{"compound": "Mg3Zn2Sn", "space_group": "P4/mmm, No. 123", "method": "DFT (PBEsol)", "volume [Å³ per atom]": 19.4}
{"compound": "Y4Rh4PbSi3", "space_group": "I4mm, No. 107", "method": "DFT (r2SCAN)", "volume [Å³ per atom]": 19.9}
{"compound": "BaTiP2S8", "space_group": "P-3, No. 147", "system": "ε_biax = +4.5% in the (0001) plane", "method": "PET-OMat-S+D3(BJ) (machine-learned potential)", "volume [Å³ per atom]": 22.4}
{"compound": "K3TaSeTe3", "space_group": "R3m, No. 160", "system": "uniaxial [1-100] strain of +2.4%", "method": "DFT (PBEsol)", "volume [Å³ per atom]": 36.1}
{"compound": "Sc5YO9", "space_group": "P31m, No. 157", "method": "SevenNet-0 (machine-learned potential)", "volume [Å³ per atom]": 11.7}
{"compound": "ScRhNi2", "space_group": "P4/mmm", "method": "DFT (r2SCAN)", "volume [Å³ per atom]": 13.3}
{"compound": "wurtzite GaP", "space_group": "P6_3mc, No. 186", "system": "uniaxial [11-20] strain of +0.8%", "method": "DFT (PBEsol)", "volume [Å³ per atom]": 20.2, "measured": "unstrained GaP (F-43m): volume = 20.24 Å³/atom (diffraction)"}
{"compound": "Sr2BeN2", "space_group": "I4/mmm, No. 139", "method": "r²SCAN+D4", "volume [Å³ per atom]": 17.1}
{"compound": "TaV2MoO6", "space_group": "R3, No. 146", "system": "pressure: 7.5 GPa", "method": "DFT (r2SCAN)", "remark": "doubtful", "volume [Å³ per atom]": 10.6}
{"compound": "NaIn3P2Te2", "space_group": "P-4m2", "method": "PBEsol+D3(BJ)", "volume [Å³ per atom]": 29.6}
{"compound": "Sr2AlGeP", "space_group": "P2_1/m, No. 11", "method": "DFT (r2SCAN)", "volume [Å³ per atom]": 27.0}
{"compound": "CdHg3STe3", "space_group": "Amm2", "system": "+0.8% biaxial strain in the (001) plane", "method": "DFT (r2SCAN)", "volume [Å³ per atom]": 33.0}